Calculated properties

Pt5Ag (space group Cmmm), on the lattice of Pt5Cu | r²SCAN+SOC | electronic DOS in a window of about ±0.2 eV centered on the Fermi energy 0.993 states/eV per atom
Ga2Al3P4As (space group Imm2), at 8 GPa | HSE06 | maximum distance from P to its first-shell neighbors 2.316 Å | volume change -7.567 %
MgCr2SnO6 (space group R3) | r²SCAN+rVV10 | directionally averaged hole effective mass (harmonic mean) 3.558 m_e | largest local spin magnetic moment μ_spin 2.593 Bohr magnetons
SrTiNb2O8 (space group C2/m), on the lattice of SrGeNb2O8 | PBEsol (remark: without LO-TO splitting) | highest Γ-point phonon frequency 904 1/cm
RbCdCl3 (space group P6_3/mmc), -1.5% biaxial strain in the (10-10) plane | PBEsol (remark: without LO-TO splitting) | highest Γ-point phonon frequency 261 1/cm
Si7Ge9 (space group P3m1), +2.4% uniaxial strain along [0001], other dimensions held | r2SCAN (remark: without LO-TO splitting) | highest Γ-point phonon frequency 477 1/cm
NiAgTe (space group P4/nmm) | HSE06 | elastic constant C33 140.8 GPa | elastic constant C44 12.48 GPa | ν (Hill average) 0.382 | longitudinal wave speed cL in a polycrystal 3.609 km/s | shear sound speed (polycrystalline) 1.580 km/s | Debye temperature from elastic constants 200.8 K
Cs2NaAsBr2Cl4 (space group I4/mmm) | DD-r²SCANH | calculated direct band gap 5.014 eV
BaTaO3 (space group Pm-3m) | r2SCAN | density ρ 8.879 g/cm³ | average nearest-neighbor distance ⟨dNN⟩ 2.215 Å | unit-cell edge length a 4.092 Å | mean bond length between the Ba site and its 12 nearest neighbours 2.893 Å
Cu2Au2Ag (space group C2/c) | r2SCAN | unit-cell edge length a 4.904 Å | length of lattice vector b 13.65 Å | c-axis lattice parameter 4.893 Å | density ρ 13.77 g/cm³ | average nearest-neighbor distance ⟨dNN⟩ 2.670 Å | angle β between the conventional lattice vectors a and c 112.1 degrees
Mg5ZnO6 (space group P4/mmm) | RS-DDH | calculated E_gap 5.75 eV
RbSnSb (space group R3m) | vdW-DF2 | E_form -0.45 eV per atom
TaNb5 (space group C2/m) | WC | electronic DOS in a window of about ±0.2 eV centered on the Fermi energy 1.473 states/eV per atom
BaZnSi3 (space group I-4m2), on the lattice of BaZnAl3 | r2SCAN | c-axis resistivity–mean free path product 27.15 10⁻¹⁶ Ω m²
CaSb2SnO6 (space group R3) | rMS-RPBEl (remark: doubtful) | calculated direct band gap 3.355 eV
C (space group R-3m), +2.4% uniaxial strain along [0001] | r²SCAN+rVV10 | atomic volume 9.1 Å3/atom [measured: unstrained C (Fd-3m): volume 5.67 Å³/atom (293 K, diffraction)]
Heusler MnPd2In, at 10 GPa | HSE06 | atomic volume 15.5 Å3/atom
AuVS2 (space group R-3m) | r2SCAN | K0 106 GPa
BaAg2Sn2 (space group I4/mmm) | HISS | electronic DOS in a window of about ±0.2 eV centered on the Fermi energy 0.330 states/eV per atom
Ca2HgGe (space group Fm-3m) | HISS+SOC | atomic volume 25.6 Å3/atom
MgCd3 (space group I4/mmm) | LDA | atomic volume 19.9 Å3/atom [measured: MgCd3 (P63/mmc): volume 21.22 Å³/atom (diffraction)]
LiFeSn2O6 (space group R3) | MACE-MPA-0 (machine-learned potential) (remark: not the ground state) | atomic volume 11.6 Å3/atom
Ni4N (space group Pm-3m), -2.4% biaxial strain in the (001) plane, other dimensions held | PET-OMat-S (machine-learned potential) | lowest Γ-point phonon frequency excluding acoustic modes (imaginary reported as negative) 88.06 1/cm
Sc2PbGe (space group Pm) | r2SCAN | density ρ 6.924 g/cm³ | average nearest-neighbor distance ⟨dNN⟩ 2.836 Å | mean nearest-neighbour (NN) distance of lead for a coordination number of 9 2.975 Å | mean nearest-neighbour (NN) distance of germanium for a coordination number of 9 2.976 Å
Mn4SSeTe2 (space group R3m) | LDA | magnetization M 2.33 μB per atom
IrSnSe4 (space group C2/m), +1.6% biaxial strain in the (100) plane | r²SCAN+D3(BJ) | unit-cell edge length a 11.42 Å | length of lattice vector b 3.773 Å | c-axis lattice parameter 6.753 Å | density ρ 7.348 g/cm³ | average nearest-neighbor distance ⟨dNN⟩ 2.531 Å | distance from tin to the closest atom in its first coordination shell 2.728 Å
RbKNaAs (space group P6_3mc) | PBEsol (remark: without LO-TO splitting) | highest Γ-point phonon frequency 157 1/cm
LiZrCu4 (space group F-43m) | RPA@r²SCAN | E_form -0.07 eV per atom
V3PdAu (space group Fmm2) | HSE06 | electronic DOS in a window of about ±0.4 eV centered on the Fermi energy 0.567 states/eV per atom
CdTi4SnC2 (space group P-6m2) | PBEsol+DMFT | maximum dynamically screened moment of a d shell in the paramagnetic state 0.075 Bohr magnetons | maximum short-time (τ = 0) d-shell moment 1.582 Bohr magnetons | quasiparticle mass enhancement 1.121
Hf2ZrTiO8 (space group I-42m) | HISS | calculated E_gap 6.02 eV
Ga5PAs3Sb (space group R3m), +2.25% uniaxial strain along [11-20] | HISS | calculated E_gap 0.77 eV